DFT results

PET-OMAD-S (machine-learned potential) run on Cu2 La1 Si1 [#63] finished: shear modulus (Hill average) = 38.28 GPa, Young's modulus (Hill average) = 100.3 GPa, Poisson's ratio (Hill average) = 0.310, longitudinal speed of sound in a polycrystal = 4.496 km/s, transverse speed of sound in a polycrystal = 2.358 km/s, elastic Debye temperature = 301.1 K
DFT-PBEsol run on Cd1 Hg4 Mg1 S6 [#8], [100] axis strained uniaxially by -1.6% finished: volume = 24.8 Å³ per atom
DFT (r2SCAN) run on YMnCuSb2 [I-4m2] (remark: not the ground state; doubtful) finished: energy of formation = -0.43 eV per atom
DFT (r2SCAN) run on B1 In1 N1 P1 [#12] finished: theoretical smallest direct gap = 1.614 eV
r2SCAN+rVV10 run on Mn2Cl2BrI [Cm], spins parallel finished: net moment = 1.67 μB per atom
r2SCAN0 run on Ag1 Ba1 Bi1 Sr1 [#216], (111) biaxial strain, ε = -1% finished: volume = 34.5 Å³ per atom
DFT-PBEsol run on Sb4 Sc5 Se1 [#71] finished: energy of formation = -1.12 eV per atom
DFT (r2SCAN) run on Au2 Sb2 Sn1 [#166], (0001) biaxial strain, ε = -1.5% finished: density of states within about 0.2 eV of the Fermi level = 0.449 states/eV per atom, mean in-plane stress, positive in tension = -0.867 GPa
DFT-PBEsol run on La1 O1 S1 [#64], strained +1.2% in shear between [100] and [001] finished: energy relative to the unstrained cell = 0.281 meV/atom, shear stress = 0.402 GPa
SCAN0 run on Ag2 S8 Ti1 Y2 Zr1 [#12] finished: theoretical band gap = 2.02 eV
DFT (r2SCAN) run on Ga3 Ni1 Sr1 [#107] finished: energy of formation = -0.47 eV per atom
WC run on Cu2 Pb1 S3 [#9] (remark: doubtful: it includes the strain energy of another functional's geometry) finished: energy of formation = -0.24 eV per atom
DFT-PBEsol run on PdNiSn2 [P4mm], +1.5% biaxial strain in the (001) plane finished: volume = 17.9 Å³ per atom
DFT-PBEsol run on MgGeO3 [P4mm] finished: theoretical smallest direct gap = 2.533 eV [experimental value: MgGeO3 (Pbca): optical gap 5.68 eV (polycrystal, 295 K, diffuse reflectance)]
DFT-PBEsol run on aluminium arsenide (AlAs), (001) biaxial strain, ε = -2% finished: lowest optical phonon at the zone centre (negative if imaginary) = 359.5 cm⁻¹, mean electronic relative permittivity = 9.473, long-wavelength refractive index (mean over directions) = 3.078 [experimental value: unstrained AlAs (F-43m): electronic permittivity 8.5; unstrained AlAs (zincblende, F-43m): refractive index 3.2 (298 K)]
DFT (r2SCAN) run on InCl3, sheet finished: ionization potential = 8.56 eV